Computed values

crystal	symmetry	experimental value	method	volume [Å³/atom]
L10 PdAg	P4/mmm, #123	-	r2SCAN	16.0
arcanite (K2SO4)	-	volume 15.50 Å³/atom (diffraction)	PBEsol	15.4